Computed values

When ordered ReSe0.75Te1.25 in Pm is calculated with SCAN (remark: doubtful: it includes the strain energy of another functional's geometry), the ΔE_f is -0.03 eV/atom.

We ran PBE+U on Mg2Ni2Nb2O9 in P-3c1 and found that its a-axis lattice constant is 5.202 Å and its c-axis lattice parameter is 14.11 Å.

As measured, CdGeP2 (I-42d) has a volume of 22.15 Å³/atom (diffraction). We ran PET-MAD-S 1.6 (machine-learned potential) on cadmium germanium diphosphide in R3m and found that its average volume per atom is 23.2 Å³ per atom.

When PtPdGeSi in Cm is calculated with PBE (remark: doubtful: it includes the strain energy of another functional's geometry), the ΔE_f is -0.50 eV/atom.